CoFe (Cmmm) / r2SCAN / net magnetization: 2.34 μB/atom [measured: CoFe (Pm-3m): saturation moment per atom 2.5 μB (0 K)]
Cu₃Co (C2/c, #15) / PBE / net magnetization: 0.38 μB/atom
TbVO₄ (terbium vanadate) (I4₁/amd, #141) / PBEsol / net magnetization: 1.00 μB/atom
Sn₂VSc (Pmn2₁, #31) / PBEsol / net magnetization: 0.34 μB/atom
CrOCl (Pmmn), sheet, 3 layers / PBE / net magnetization: 1.00 μB/atom
Ni₂Pt (P2/m, #10) / vdW-DF-cx / net magnetization: 0.54 μB/atom
Co5Pd2 (C2/m) / r²SCAN+rVV10 / net magnetization: 1.43 μB/atom
FeCdBr₄ (C2/m, #12), freestanding sheet, 2L / rVV10 / net magnetization: 0.67 μB/atom
PtNi (R3̄m, #166) / LDA / net magnetization: 0.48 μB/atom [measured: Ni0.5Pt0.5 (alloy, Fm-3m): saturation moment per atom 0.22 μB (average moment per atom)]
CrNbP (Pnma, #62) / r2SCAN / net magnetization: 0.62 μB/atom
NiCrTe₂, thin film exposing the (112̄0) face, ca. 8 Å thick, outermost tellurium exchanged for selenium / PBE / net magnetization: 0.68 μB/atom
CrPSe₄ (C2/m, #12) / LDA / net magnetization: 0.49 μB/atom
Co (cobalt), thin film exposing the (0001) face, ca. 8 Å thick, outermost cobalt exchanged for copper / PBE / net magnetization: 0.78 μB/atom
In₂AuCo (Cmmm, #65) / PBEsol (remark: doubtful) / net magnetization: 0.19 μB/atom
L10 FePd (P4/mmm), (110) surface, 3.8 Å film / BLYP / net magnetization: 1.71 μB/atom
Co2FeAl (Fm-3m), (110) surface, 8.0 Å film / PBEsol / net magnetization: 1.18 μB/atom
YMn6Ge6 (P6/mmm) / PBE / net magnetization: 0.89 μB/atom
CoRh (P6̄m2, #187) / LDA (VWN) / net magnetization: 1.09 μB/atom
MnGe (manganese monogermanide) (P2₁3, #198), (001) face, film thickness 9.4 Å / PBE / net magnetization: 1.07 μB/atom
beta-iron monoboride(001) surface, film thickness 8.0 Å / LDA / net magnetization: 0.93 μB/atom
tetragonal iron(II) telluride (P4/nmm, #129), freestanding sheet, 3L / PBE / net magnetization: 0.99 μB/atom
RuNbO4 (F222) / r2SCAN / net magnetization: 0.16 μB/atom
NiFeB, thin film exposing the (010) face, ~8 Å slab cut parallel to the {100} planes of the tetragonal parent structure / PBEsol / net magnetization: 0.81 μB/atom
CuNa₂O₂(010) surface (Immm, #71), film thickness 4.5 Å / RPBE / net magnetization: 0.00 μB/atom